First-principles data

Calculations on Sr2Ti2Sb2OF2 [No. 139] (-1% biaxial strain in the (001) plane) with optB88-vdW yield a volume of 20 Å³/atom. With DFT (PBEsol), we obtain for MnFe2Co4Pt2 [No. 156] (-2% biaxial strain in the (0001) plane) a volume of 12 Å³/atom. With TASK, we obtain for MgSnS3 [C2/c] a me* of 0.41 mₑ. Calculations on La2AsBi [No. 123] with RPA@r²SCAN yield a relative energy E_rel (reference: R-3m ordering) of 42.66 meV atom⁻¹. With PET-OMat-S (machine-learned potential), we obtain for TaNbCo2Ag4 [No. 115] (remark: doubtful: the cell is unstable against strain in DFT) a c11 of 129.5 GPa, a c12 of 175.0 GPa, a c13 of 133.5 GPa, a c33 of 214.1 GPa and a c44 of 73.37 GPa. With optB88-vdW, we obtain for Fe4Ga [No. 87] a net magnetic moment μ of 1.7 μ_B/atom. Calculations on LaMnTiSi2 [I-4m2] with DFT-LDA yield a lowest Γ-point phonon frequency excluding acoustic modes (imaginary reported as negative) of 150.3 cm-1. Calculations on IrNiZn6 [No. 25] with HISS yield a calculated energy gap of 0.0 eV. Calculations on MgHg5S2Te4 [No. 156] (+2.4% biaxial strain in the (0001) plane) with DFT (PBEsol) yield a strain energy Es of 7.978 meV atom⁻¹ and a ⟨σ∥⟩ (tension positive) of 1.726 GPa. With HSE06 hybrid DFT, we obtain for CaAg2GeS4 [No. 121] (-0.5% uniaxial strain along [001]) a cell parameter a of 7.002 angstrom, a c-axis lattice parameter of 7.137 angstrom, a calculated density of 4.334 g cm⁻³, an average nearest-neighbor distance of 2.398 angstrom, a shortest center-to-vertex distance in the S coordination polyhedron of 2.211 angstrom and a maximum distance from S to its first-shell neighbors of 2.211 angstrom. With RPA@r²SCAN, we obtain for Hf2VB6 [No. 191] a formation enthalpy of -0.9 eV atom⁻¹. Calculations on KTlCdSnSe4 [No. 23] with OFR2 yield a formation enthalpy of -0.7 eV atom⁻¹. With r2SCAN meta-GGA, we obtain for MgCdZn4Se6 [No. 156] a me* of 0.13 mₑ. Calculations on LuCuP2Se6 [No. 163] with r²SCAN+D3(BJ) yield a me* of 0.78 mₑ. Calculations on iron antimonate (FeSbO4) [No. 109] (spins ferromagnetic) with r2SCAN meta-GGA (remark: doubtful) yield a net magnetic moment μ of 0.5 μ_B/atom. Calculations on Ir7Cd [Fm-3m] (on the lattice of Ir7Ga) with HSE06 hybrid DFT yield a polycrystalline longitudinal elastic wave velocity vl of 5.631 km/s, a shear sound speed (polycrystalline) of 3.155 km/s and an elastic Debye temperature θD of 433.8 K. With GAM, we obtain for TiSi3VC5 [P3m1] (on the lattice of TiSi3TaC5) a DOS within ~0.2 eV of EF of 0.265 states/eV per atom, a spin polarisation near the Fermi level of 18.73 % and a maximum local spin moment of 0.772 μB. Calculations on MnAl2B2 [No. 127] with PBEsol+SOC yield a net magnetic moment μ of 0.2 μ_B/atom. Calculations on La2Ti2HfZrPt4 [C222] with HSEsol+SOC yield a volume of 21 Å³/atom. Calculations on C2H7NS [No. 9] with GW (G₀W₀@HSE06) yield a calculated energy gap of 6.5 eV. With PET-OMat-S (machine-learned potential), we obtain for TiO2 [P63/mmc] a volume of 25 Å³/atom. Experimentally, TiO2 (P42/mnm) has a volume of 10.40 Å³/atom (diffraction). Calculations on In8As3Sb5 [No. 21] (-2.4% uniaxial strain along [100]) with PET-OMat-S (machine-learned potential) yield a strain energy Es of 7.191 meV atom⁻¹ and a tension-positive uniaxial stress of -3.566 GPa. With HSE06+D3, we obtain for silver cyanide (AgCN) [No. 160] (+0.5% biaxial strain in the (11-20) plane) a volume of 20 Å³/atom. With r2SCAN meta-GGA, we obtain for VNiSb [P63/mmc] (remark: doubtful) a formation enthalpy of -0.1 eV atom⁻¹.